* cubic CaO (F-43m, cubic): AFQMC bulk modulus 80 GPa [measured: CaO (lime, Fm-3m): bulk modulus = 111 GPa (298 K, isothermal)]
* tetragonal AlB4N5 (I-4m2, tetragonal), at 7.5 GPa: TM computed band gap 3.21 eV
* trigonal Al4In2N3As3 (P3m1, trigonal): HSE06 elastic constant C33 211.4 GPa, elastic constant C44 34.41 GPa, Poisson's ratio (Hill average) 0.331, longitudinal speed of sound in a polycrystal 5.606 km/s, transverse speed of sound in a polycrystal 2.816 km/s, elastic Debye temperature 360.7 K
* monoclinic Sc2S2O6ClF (Pm, monoclinic): r²SCAN static dielectric constant 8.1
* triclinic ordered In0.5Al0.25Ga0.25Te (P1, triclinic): r²SCAN lowest optical phonon at the zone centre (negative if imaginary) 16.93 cm⁻¹
* cubic inverse perovskite Ca3SiO: PBEsol volume 20.3 Å³/atom [measured: Ca3SiO (Pnma): volume = 20.98 Å³/atom (diffraction)]
* tetragonal RhLaGe3 (I4mm, tetragonal): r2SCAN+rVV10 volume 19.6 Å³/atom
* trigonal NbHfLaO6 (P-31c, trigonal), +1% biaxial strain in the (0001) plane: r2SCAN+D3(BJ)-ATM lowest optical phonon at the zone centre (negative if imaginary) 66.74 cm⁻¹, mean electronic relative permittivity 4.338, long-wavelength refractive index (mean over directions) 2.083, birefringence (extraordinary less ordinary index) -0.198
* Y2RhGe (Amm2), on the lattice of Y2AuGe: r2SCAN+rVV10 density of states within about 0.2 eV of the Fermi level 0.752 states/eV per atom, mean Fermi velocity 3.081 10⁵ m/s
* tetragonal Sr3AsClBr2 (P4/mmm, tetragonal): HSE06 elastic constant C13 9.33 GPa, elastic constant C33 73.36 GPa, elastic constant C44 14.50 GPa, Poisson's ratio (Hill average) 0.234, longitudinal speed of sound in a polycrystal 4.002 km/s, transverse speed of sound in a polycrystal 2.358 km/s
* tetragonal Pd2Ta3 (I4/mmm, tetragonal), +2% biaxial strain in the (001) plane: HSE06 (remark: without LO-TO splitting) highest zone-center phonon 185 cm-1
* In2Au2Sn (P-3m1): PBEsol elastic constant C44 10.87 GPa, Drude plasma energy (mean over directions) 7.712 eV, Drude plasma energy (in the basal plane) 7.915 eV, Drude plasma energy (along c) 7.290 eV, resistivity times mean free path, ρλ (mean over directions) 9.761 10⁻¹⁶ Ω m², resistivity times mean free path, ρλ (in the basal plane) 9.135 10⁻¹⁶ Ω m²
* TiMo7 (P4/mmm): BLYP density of states within about 0.2 eV of the Fermi level 0.548 states/eV per atom
* monoclinic BeMgGe2As2P2 (C2, monoclinic): PBEsol (remark: doubtful) mean electronic relative permittivity 12.04, long-wavelength refractive index (mean over directions) 3.471
* monoclinic In6CdZn2Y3 (C2/m, monoclinic), -1% uniaxial strain along [010]: r²SCAN volume 22.8 Å³/atom
* Si3GeCl8 (Pm): rVV10 electron effective mass 0.37 m_e
* tetragonal ordered MnRu2Al1.5In1.5 (I4/mmm, tetragonal): PBEsol (remark: without LO-TO splitting) highest zone-center phonon 304 cm-1
* rhombohedral CdSe (R3m, rhombohedral), -1% uniaxial strain along [1-100]: r²SCAN (remark: without LO-TO splitting) highest zone-center phonon 199 cm-1
* cubic InNi3C (Pm-3m, cubic): HSE06 computed band gap 0.00 eV
* tetragonal AgCoHf4 (P4/mmm, tetragonal): rMS-RPBEl magnetic moment 0.16 μB/atom
* monoclinic ZnAu2SiSe2Te2 (C2, monoclinic): TASK (remark: doubtful) hole mass (harmonic mean over directions) 0.764 m_e
* Cd3Zn2Se4Te (Cm), at 6 GPa: PBEsol (remark: without LO-TO splitting) highest zone-center phonon 255 cm-1
* tetragonal AlCu2BSe4 (I-4, tetragonal): HSE06 (remark: doubtful: it includes the strain energy of another functional's geometry) formation energy -0.52 eV/atom
* monoclinic SnCsFBr2 (P21/m, monoclinic), at 3 GPa: r²SCAN volume 27.9 Å³/atom
* rhombohedral CdCa2SeO6 (R3, rhombohedral), on the lattice of Ca2CdTeO6: LDA computed band gap 1.13 eV
* Ruddlesden-Popper Sr3Fe2O6 (I4/mmm), +4.5% shear strain between [001] and [110]: WC (remark: not the ground state) computed band gap 0.00 eV
* cubic InAgCuCa (F-43m, cubic): PET-OMAD-S (machine-learned potential) shear modulus (Hill average) 18.62 GPa, Young's modulus (Hill average) 50.97 GPa, elastic constant C11 83.66 GPa, elastic constant C12 55.05 GPa, elastic constant C44 22.21 GPa, Poisson's ratio (Hill average) 0.368
* tetragonal Ni2Lu3O6 (I4/mmm, tetragonal): PBEsol+DMFT largest lasting moment of a d shell in the paramagnet 0.528 μB, largest instantaneous moment of a d shell 1.145 μB, mass enhancement of the quasiparticles 2.517
* tetragonal W5NbTa2 (P-4m2, tetragonal): PBEsol resistivity at 300 K 4.3 μΩ cm
* TlPbTeCl (R3m): HSE06 computed band gap 1.39 eV
* tetragonal In3PtLa (I4mm, tetragonal), -1% biaxial strain in the (001) plane: PET-OMAD-S (machine-learned potential) volume 23.9 Å³/atom
* orthorhombic Bi3Ba2 (Immm, orthorhombic): PBEsol density of states within about 0.2 eV of the Fermi level 0.450 states/eV per atom